CdAgCuSiSe₂Te₂ (Aem2) / PBEsol / average volume per atom: 26 Å³/atom
Ti₈N (P4₂/mnm) / HSE06 / average volume per atom: 16 Å³/atom
Cs2TlCl5 (I4mm), +1.5% uniaxial strain along [110] / PBEsol / average volume per atom: 36 Å³/atom [observed: unstrained Cs2TlCl5 (Pnma): volume 32.49 Å³/atom (diffraction)]
C₈H₅NiS₅ (P2₁), external pressure of 6 GPa / r2SCAN+rVV10 / average volume per atom: 11 Å³/atom [observed: C8H5NiS5 (P21) at ambient pressure: volume 14.36 Å³/atom (293 K, diffraction)]
β-HgS (F-43m), -2.4% uniaxial deformation along [111] / PBEsol / average volume per atom: 25 Å³/atom [observed: unstrained HgS (F-43m): volume 25.05 Å³/atom (diffraction)]
Sn₃MoS₆Se₂ (C2/m), external pressure of 1 GPa / r2SCAN / average volume per atom: 23 Å³/atom
CuO₂ (R-3m) / rev-vdW-DF2 / average volume per atom: 10 Å³/atom [observed: CuO2 (Fmmm): volume 18.93 Å³/atom (diffraction)]
GaCo₄Mn₃ (I4₁/amd) / PBEsol / average volume per atom: 11 Å³/atom
Al₂Cu₂AgRh₃ (Pmmm) / HSE06 / average volume per atom: 13 Å³/atom
Ag₃Cd (Cmcm) / r2SCAN / average volume per atom: 18 Å³/atom
FeIr3 (Pm-3m), +0.75% biaxial strain in the (111) plane / MACE-MPA-0 (machine-learned potential) / average volume per atom: 14 Å³/atom
Ga₃Al₃Ag₈ (Pm), ordering with Pm symmetry, 29% of pairs unlike / PBEsol / average volume per atom: 16 Å³/atom
HgB2C8N8 (P-3m1), at 1 GPa / HSE06+D3 / average volume per atom: 16 Å³/atom
Bi₄Sb₂S₉ (Cm) / rev-vdW-DF2 / average volume per atom: 26 Å³/atom
C₂₀H₄₆N₂O₂Zn₂ (P-1) / rVV10 (remark: doubtful: the cell isn't fully relaxed) / average volume per atom: 8 Å³/atom [observed: volume 8.55 Å³/atom (100 K, diffraction)]
SnAu₂Sb (P4/mmm) / rSCAN / average volume per atom: 23 Å³/atom